Calculated properties

| formula | space group | system | experiment | theory | remark | volume [Å³/atom] |
|---|---|---|---|---|---|---|
| rhombohedral perovskite lanthanum aluminate | - | biaxially strained by +3% in the (11-20) plane | unstrained LaAlO3 (R-3c): volume = 10.85 Å³/atom (diffraction) | DFT (PBEsol) | - | 11.2 |
| Cu | Fm-3m | - | volume = 11.81 Å³/atom (diffraction) | LAK | - | 12.2 |
| CsCl-type BeNi | - | biaxially strained by -0.8% in the (001) plane | - | DFT (PBEsol) | - | 8.6 |
| rhombohedral Na3Fe3PdO8 (sodium iron palladium oxide) | R-3m | - | - | PET-OMat-S (machine-learned potential) | not the ground state | 11.8 |
| orthorhombic BaFe2Te3 (barium iron telluride) | Cmcm | - | - | PET-OMat-S (machine-learned potential) | - | 29.7 |
| B2 VRu | Pm-3m | - | volume = 13.50 Å³/atom (diffraction) | DFT (PBEsol) | - | 13.2 |
| In3GaAs3Bi | Amm2 | - | - | PET-OMat-S (machine-learned potential) | - | 30.7 |
| monoclinic MnVBi2Br2 (manganese vanadium bismuth bromide) | Pm | - | - | DFT-LDA | not the ground state | 24.0 |
| Ga2AsBi | P-4m2 | at 1 GPa | - | optB86b-vdW | - | 22.4 |
| wurtzite cadmium telluride | - | - | CdTe (F-43m): volume = 34.01 Å³/atom (diffraction) | DFT (PBEsol) | - | 34.2 |
| cubic SnSi2 (tin silicide) | Fm-3m | - | - | DFT (PBE) | - | 23.5 |
| W4S5Se3 | Pm | Pm order with 35% unlike pairs | - | MACE-MPA-0+D3(BJ) (machine-learned potential) | - | 19.0 |
| hexagonal Na2SeO | P-6m2 | - | - | BLYP | - | 20.6 |
| CoPt2Cu2 | R3m | +1.5% uniaxial strain along [11-20] | - | EAM (force field) | - | 12.6 |
| tetragonal EuNd4Co10As10 (europium neodymium cobalt arsenide) | I4/mmm | - | - | PBE+U | - | 16.9 |
| rhombohedral MgB2ZrO6 | R-3 | biaxially strained by -0.75% in the (0001) plane | - | DFT (PBEsol) | - | 9.8 |
| orthorhombic HfNb3Si4 (hafnium niobium silicide) | Pmmn | - | - | MACE-MPA-0 (machine-learned potential) | - | 16.3 |
| TaNbP2 | Imm2 | - | - | DFT (PBE) | - | 15.9 |
| trigonal Mo4S3Se3Te2 | P3m1 | - | - | rev-vdW-DF2 | - | 20.6 |
| tetragonal Cs2AgSbI6 (cesium silver antimony iodide) | P4/mmm | - | - | DFT (PBEsol) | - | 41.8 |
| orthorhombic CsLuTi2O6 (cesium lutetium titanium oxide) | Amm2 | 1.5 GPa | - | r2SCAN meta-GGA | - | 12.5 |
| monoclinic In2GaAlO6 (indium gallium aluminum oxide) | Cm | biaxially strained by -2.4% in the (100) plane | - | DFT (PBEsol) | - | 11.4 |
| tetragonal HfZr3O8 (hafnium zirconium oxide) | P-4m2 | - | - | DFT (PBE) | - | 11.4 |
| monoclinic Ti4GeSi7 | C2 | - | - | r2SCAN meta-GGA | - | 14.2 |